- GaAl2N3 in P3m1: r2SCAN computed E_gap 3.5 eV [lab value: GaAl2N3 (alloy, P63mc): band gap = 4.87 eV (film, optical transmittance and reflectance)]
- SrGe2 in R-3m: PBEsol (remark: without LO-TO splitting) highest Γ-point phonon frequency 226 1/cm
- Al3RhIr2 in Cmmm, ε_biax = +2% in the (001) plane, all other strains zero: MACE-MPA-0 (machine-learned potential) lowest Γ-point phonon frequency excluding acoustic modes (imaginary reported as negative) 88.07 1/cm
- Cd3BeSe2Te2 in Pmm2: HSE06 computed min. direct gap 1.509 eV
- LuGaAl2O6 in R3m: PBEsol static dielectric constant 16
- Li2TiF6 (lithium hexafluorotitanate) in P-31m: PBEsol elastic stiffness constant C33 128.7 GPa, elastic stiffness constant C44 42.78 GPa, Poisson's ratio (Voigt–Reuss–Hill average) 0.237, longitudinal wave speed cL in a polycrystal 5.975 km s⁻¹, isotropic aggregate VS 3.510 km s⁻¹, θD from elastic constants 534.4 K
- Ca2LaRuO6 in P-1: r2SCAN (remark: not the ground state) lowest Γ-point phonon frequency excluding acoustic modes (imaginary reported as negative) 78.38 1/cm
- Al4Ni2TaTi in Pmm2, -3% strain along [001], no Poisson relaxation: r2SCAN average nearest-neighbour interatomic distance 2.515 Å, min. Ni–1NN distance 2.396 Å, maximum first-shell bond length around nickel 2.888 Å